{"formula": "Ag4NiRh", "sg": "Pmmm", "case": "keeping the RhPdAg4 lattice", "xc": "DFT (PBEsol)", "remark": "without LO-TO splitting", "highest zone-center phonon [cm⁻¹]": 187}
{"formula": "T′-CuLa2O4", "case": "-1.5% (100) biaxial strain", "measured": "unstrained CuLa2O4 (Cmce): highest zone-centre phonon 684 cm⁻¹ (10 K, infrared reflectance with Kramers-Kronig analysis)", "xc": "HISS", "remark": "without LO-TO splitting", "highest zone-center phonon [cm⁻¹]": 530}